| formula | space group | system | measured | functional | remark | result |
|---|---|---|---|---|---|---|
| chalcopyrite cadmium tin arsenide | I-42d, no. 122 | - | - | DFT (PBE) | - | volume per atom 30 Å³ per atom |
| D023 zirconium trialuminide | - | Ta on the Zr site, 12.5% Ta doping | - | SCAN | - | electronic density of states near the Fermi level (within about 0.4 eV) 0.265 states/eV per atom |
| orthorhombic Si2CGe | Pmn2_1, no. 31 | (100)-oriented surface, 11.7 Å thick | - | DFT (PBE) | - | calculated energy gap 0.0 eV |
| sudovikovite (platinum diselenide) | - | - | - | DFT (LDA) | doubtful: it includes the strain energy of another functional's geometry | E_form -0.4 eV atom⁻¹ |
| rhombohedral Ti4HfN5 | R-3m, no. 166 | neutral Hf vacancy defect, 40-site supercell | - | DFT (PBEsol) | - | electronic density of states near the Fermi level (within about 0.4 eV) 0.366 states/eV per atom |
| SrCa2F6 | - | (110) film, about 10 Å thick ({111} on the underlying cubic axes), with Br for the outermost F | - | DFT (r2SCAN) | - | E_vac − E_CBM 3.3 eV |
| rhombohedral YbNaS2 | R-3m, no. 166 | neutral Xe in an interstitial position, 28-atom supercell, referenced to the pure elements | - | r²SCAN+rVV10 | doubtful: it includes the strain energy of another functional's geometry | defect formation enthalpy ΔHf 5.7 eV |
| hexagonal germanium carbide | P6_3/mmc, no. 194 | 2D sheet, 3L | - | rev-vdW-DF2 | - | ionization energy 5.1 eV |
| Fe | - | (001) film, about 13 Å thick | - | MS2 | - | electronic density of states near the Fermi level (within about 0.2 eV) 0.969 states/eV per atom; near-EF spin polarization 8.10 %; highest spin moment of any atom 3.040 Bohr magnetons |
| In3GaAlSb5 | R3m | (11-20) surface, 9.0 Å film | - | DFT (PBE) | doubtful: it includes the strain energy of another functional's geometry | E_surf 0.4 J m⁻² |
| LiRh2Si2 | P4/mbm | - | - | DFT (PBEsol) | - | electronic density of states near the Fermi level (within about 0.4 eV) 0.255 states/eV per atom |
| hcp palladium | - | neutral C in an interstitial position, 36-site supercell | - | TPSS | doubtful | electronic density of states near the Fermi level (within about 0.4 eV) 1.456 states/eV per atom |
| monoclinic ZnAuTi4 | C2/m, no. 12 | - | - | optB88-vdW | - | electronic density of states near the Fermi level (within about 0.4 eV) 0.793 states/eV per atom |
| rutile MoO2 | P42/mnm | - | formation enthalpy -130 kcal/mol (tetragonal, TiO2 type, 298 K) | DFT (PBEsol) | - | E_form -2.0 eV atom⁻¹ |
| cubic aluminum nitride | Fm-3m, no. 225 | (001)-oriented surface, 8.1 Å thick | - | PET-OMat-S (machine-learned potential) | - | E_surf 1.3 J m⁻² |
| CsCl-type AgSc | - | - | volume 19.86 Å³/atom (diffraction) | DFT (PBE) | - | volume per atom 20 Å³ per atom |
| zinc-blende CuCl | F-43m | Br substituting for Cl, 1 in 16 | - | DFT (PBEsol) | doubtful: it includes the strain energy of another functional's geometry | substitution energy E_sub 0.2 eV |
| tetragonal cerium nickel borocarbide | I4/mmm, no. 139 | (100)-oriented surface, 5.4 Å thick | - | DFT (PBEsol) | - | net spin moment 0.1 μB/atom |
| Al3As2Bi | I-4m2 | (100) surface, 10.4 Å film | - | RPBE | doubtful: it includes the strain energy of another functional's geometry | E_surf 0.5 J m⁻² |
| monoclinic AgPS3 | C2/m, no. 12 | (110)-oriented surface, 5.7 Å thick | - | vdW-DF-cx | - | ionization energy 5.6 eV |
| monoclinic AlSc2N3 | C2/m, no. 12 | neutral Al on the Sc site (site 1 of 2), 24-site supercell | - | hybrid DFT (HSE06) | - | calculated max. energy gap near EF 1.788 eV; calculated HOMO-LUMO gap 1.788 eV |
| stishovite (SiO2) | P42/mnm | neutral H interstitial, 24-atom cell | - | DFT (PBEsol) | - | greatest distance moved by any host atom 0.205 Å |
| orthorhombic Si3CGe2 | Imm2, no. 44 | (100)-oriented surface, 7.2 Å thick | - | DFT (PBE) | doubtful: it includes the strain energy of another functional's geometry | E_surf 1.0 J m⁻² |
| layered LiTiO2 | R-3m | Al substituting for Li, 1 in 7 | - | DFT (PBEsol) | - | substitution energy E_sub 0.7 eV |